{"formula": "Mo", "xc": "DFT-PBE", "V/N [Å³ per atom]": 15.8, "measured": "volume 15.58 Å³/atom (diffraction)"}
{"formula": "ScInGaN3", "sg": "Cm", "case": "-1.6% biaxial strain in the (100) plane", "xc": "DFT-PBEsol", "V/N [Å³ per atom]": 13.3}